DFT results

compound	symmetry	system	theory	remark	result	lab value
α-germanium selenide	Pnma	free-standing 2D crystal, layer number N = 1	r2SCAN	-	ionization potential 4.6 eV	GeSe (orthorhombic layered, Pnma): ionisation energy 5.48 eV (XPS)
wurtzite aluminum nitride	P63mc	-	PET-OMAD-S (machine-learned potential)	-	volume per atom 10 Å^3/atom	volume 10.43 Å³/atom (diffraction)
Ge4STeSe2	Pm	Sb substituting for Ge (site 2 of 4), 1 in 16	rVV10	-	theoretical largest gap near EF 0.569 eV; theoretical energy gap between occupied and unoccupied states 0.000 eV	-
ordered Ge0.625Si0.375	P3m1	neutral Ge-site vacancy (V_Ge) (site 4 of 5), cell size N_atoms = 32	PBEsol	-	mean outward displacement of first-shell atoms from the defect site -0.263 Å; largest displacement of a host atom 0.364 Å	-
ordered Cd0.25Mg0.25Zn0.5O	Amm2	-	PBEsol	doubtful	static εr 10	-
rock-salt lanthanum arsenide	Fm-3m	neutral O interstitial defect (O_i), 32-atom cell, La-rich growth conditions	PBEsol	doubtful: it includes the strain energy of another functional's geometry	E_form -2.5 eV	-
1T-PtSe2	P-3m1	Cl substituting for Se, 1 in 18	PET-OMat-S (machine-learned potential)	doubtful: it includes the strain energy of another functional's geometry	energy of substitution 0.2 eV	-
NiPt2Fe	P4/mmm	-	PET-OMat-S (machine-learned potential)	-	volume per atom 14 Å^3/atom	-